Computed values

Calculations on ordered TlMg<sub>0.5</sub>Zn<sub>0.5</sub>H<sub>3</sub> [Fm-3m, No. 225] (+1.6% biaxial strain parallel to (110)) with DFT (PBEsol) yield an average volume per atom of 12.2 Å3/atom.
Calculations on SrTlNiF<sub>6</sub> [P-31c, No. 163] with PBE+U yield an average volume per atom of 16.6 Å3/atom.
With DFT (LDA), we obtain for Ba<sub>2</sub>ScTaO<sub>6</sub> [P4/mmm, No. 123] an average volume per atom of 13.6 Å3/atom.
Calculations on rutile magnesium fluoride with PBEsol+D3 yield an average volume per atom of 10.9 Å3/atom. As measured, MgF2 (P42/mnm) has a volume of 10.87 Å³/atom (diffraction).
With bond-order (force field), we obtain for ordered CdSe<sub>0.2</sub>Te<sub>0.8</sub> [I-4, No. 82] (+3% uniaxial deformation along [110]) an average volume per atom of 33.0 Å3/atom.
Calculations on ordered PdSi<sub>0.25</sub>Ge<sub>0.75</sub> [Pm, No. 6] with DFT (PBEsol) yield an average volume per atom of 15.5 Å3/atom.
Calculations on L10 NiCu [P4/mmm] (-0.8% biaxial strain in the (001) plane) with PET-OMat-S (machine-learned potential) yield an average volume per atom of 11.1 Å3/atom.
Calculations on ordered Sn<sub>0.25</sub>Ge<sub>0.25</sub>Si<sub>0.5</sub>O<sub>2</sub> [Pm, No. 6] (-0.75% biaxial strain parallel to (001)) with DFT (PBEsol) yield an average volume per atom of 9.2 Å3/atom.
With DFT (PBE), we obtain for ordered Mo<sub>0.5</sub>W<sub>0.5</sub>O<sub>3</sub> [P4mm, No. 99] (-3.6% uniaxial deformation along [110]) an average volume per atom of 14.5 Å3/atom.
With PET-OMAD-S (machine-learned potential), we obtain for In2B3N3As2 [Cm] (at 5 GPa) an average volume per atom of 12.6 Å3/atom.
With MACE-MPA-0 (machine-learned potential), we obtain for AuSbS2 [C2/m] (at 4 GPa) (remark: doubtful) an average volume per atom of 20.0 Å3/atom.
With DFT (LDA), we obtain for Sr<sub>2</sub>ZrSnO<sub>6</sub> [C2/m, No. 12] an average volume per atom of 13.3 Å3/atom.
Calculations on Na2BiSbO4 [P1] with MACE-MPA-0+D3(BJ) (machine-learned potential) yield an average volume per atom of 15.2 Å3/atom.
With DFT (r2SCAN), we obtain for ordered Sn<sub>0.5</sub>Ge<sub>0.5</sub> [P6<sub>3</sub>mc, No. 186] an average volume per atom of 28.6 Å3/atom.
Calculations on PtSi [P4/nmm] with DFT (PBEsol) yield an average volume per atom of 14.4 Å3/atom. Measurements on PtSi (Pnma) find a volume of 14.79 Å³/atom (diffraction).
Calculations on FePtNi<sub>2</sub> [Pmm2, No. 25] with vdW-DF yield an average volume per atom of 13.1 Å3/atom.
With PET-OMat-S (machine-learned potential), we obtain for InAlSe<sub>3</sub> [P6<sub>3</sub>/mmc, No. 194] an average volume per atom of 25.0 Å3/atom.
Calculations on rock-salt gallium nitride [Fm-3m, No. 225] with DFT (r2SCAN) yield an average volume per atom of 9.4 Å3/atom. In the lab, GaN (P63mc) shows a volume of 11.52 Å³/atom (diffraction).
Calculations on β-nickel(II) sulfide (-1% biaxial strain parallel to (0001)) with PET-MAD-S 1.6 (machine-learned potential) yield an average volume per atom of 13.5 Å3/atom. In experiments on unstrained NiS (R3m), the volume is 13.96 Å³/atom (diffraction).
With PBE+D3(BJ), we obtain for ordered MoS<sub>1.5</sub>Se<sub>0.5</sub> [P3m1, No. 156] an average volume per atom of 17.8 Å3/atom.
With rev-vdW-DF2, we obtain for SiC (silicon carbide) [P3m1, No. 156] an average volume per atom of 11.1 Å3/atom. When SiC (R3m) is measured, the volume is 10.34 Å³/atom (diffraction).
With DFT (PBEsol), we obtain for O3-NaVS2 [R-3m] an average volume per atom of 17.5 Å3/atom. As measured, NaVS2 (R3m) has a volume of 16.98 Å³/atom (diffraction).
Calculations on Pb2TiFeO6 [P4/mmm] with PET-OMat-S (machine-learned potential) yield an average volume per atom of 12.4 Å3/atom.
With rev-vdW-DF2, we obtain for hexagonal boron nitride an average volume per atom of 9.0 Å3/atom. Experiment gives it a volume of 9.04 Å³/atom (diffraction).
Calculations on LaMn<sub>2</sub>Li<sub>3</sub> [P6/mmm, No. 191] (+1.2% uniaxial deformation along [1-100]) with PET-OMat-S (machine-learned potential) yield an average volume per atom of 20.0 Å3/atom.
Calculations on ordered Ge<sub>0.25</sub>Si<sub>0.75</sub>O<sub>2</sub> [P312, No. 149] (P312 ordering, 50% unlike pairs) with rigid-ion Morse (force field) yield an average volume per atom of 17.6 Å3/atom.
With SevenNet-l3i5+D3(BJ) (machine-learned potential), we obtain for ordered Mg<sub>0.5</sub>Zn<sub>0.5</sub>O [P3m1, No. 156] an average volume per atom of 12.0 Å3/atom.
Calculations on Ti<sub>3</sub>MoN<sub>2</sub> [Imm2, No. 44] (-0.75% uniaxial deformation along [010]) with PET-OMAD-S (machine-learned potential) yield an average volume per atom of 12.0 Å3/atom.
Calculations on GaFeO3 [Pm-3m] with DFT (PBEsol) yield an average volume per atom of 9.9 Å3/atom.
With DFT (PBE), we obtain for ZnCdSn2O6 [R3] (+2.4% uniaxial strain along [0001]) an average volume per atom of 12.9 Å3/atom.
With WC, we obtain for ordered Na<sub>0.5</sub>Li<sub>0.5</sub>NbO<sub>3</sub> [R3, No. 146] an average volume per atom of 12.0 Å3/atom.
With AM05, we obtain for ThAl [Cmcm] (+3.6% uniaxial strain along [100]) an average volume per atom of 26.2 Å3/atom.